Computed values

According to DFT (LDA), rock-salt AgCl [Fm-3m] (P21/m starting geometry) has a volume of 19 Å³/atom. Experiment gives AgCl (Fm-3m) a volume of 21.33 Å³/atom (diffraction).
According to Stillinger-Weber (force field), Hg<sub>4</sub>TeSe<sub>3</sub> [P-43m] has a volume of 29 Å³/atom.
According to DFT-PBEsol, rock-salt TiC (pressure: 3 GPa) has a volume of 10 Å³/atom. As measured, TiC (Fm-3m) at ambient pressure has a volume of 10.13 Å³/atom (diffraction).
At the PBE+D2 level, L12 ScAl<sub>3</sub> [Pm-3m] (pressure: 2.5 GPa) shows a volume of 17 Å³/atom.
At the DFT-PBEsol level, zinc-blende BP [F-43m] shows a volume of 12 Å³/atom. As measured, it has a volume of 11.77 Å³/atom (diffraction).
At the DFT (LDA) level, TiInN<sub>2</sub> [P4/mmm] shows a volume of 11 Å³/atom.
At the DFT-r2SCAN level, AgAlO<sub>2</sub> [P6<sub>3</sub>/mmc] shows a volume of 11 Å³/atom. As measured, it has a volume of 11.09 Å³/atom (diffraction).
According to DFT-PBEsol, InGa2AlP4 [P-4m2] has a volume of 21 Å³/atom.